First-principles data

Ge<sub>3</sub>N<sub>4</sub> (I-43d) was studied in PBE, where its mean atomic volume equals 12 Å³/atom.
SiC (P3m1) was studied in MACE-MPA-0 (machine-learned potential) (remark: doubtful: it relaxed to a cell whose proportions differ from the given one's by over 8%), where its mean atomic volume equals 11 Å³/atom. When SiC (24-layer polytype, R3m) is measured, the volume is 10.37 Å³/atom (diffraction).
Zn<sub>3</sub>Co<sub>2</sub>O<sub>5</sub> (P-1) was studied in PBE+U, where its mean atomic volume equals 10 Å³/atom.
Within EAM (force field), hcp Cu (P6<sub>3</sub>/mmc) (initially P-3m1) is found to have a mean atomic volume of 12 Å³/atom. Measurements on Cu (Fm-3m) find a volume of 11.81 Å³/atom (diffraction).
FeCoTi4O8 (F-43m) was studied in PET-OMat-S (machine-learned potential), where its mean atomic volume equals 11 Å³/atom.
Within PET-OMat-S (machine-learned potential), Lu3Pt2CoBi3 (Imm2) is found to have a mean atomic volume of 24 Å³/atom.
Within PBE, WNb<sub>2</sub>TaSi<sub>4</sub> (R3m) is found to have a mean atomic volume of 17 Å³/atom.
Within MACE-MPA-0 (machine-learned potential), NbHfCaSrO<sub>6</sub> (I-4) is found to have a mean atomic volume of 13 Å³/atom.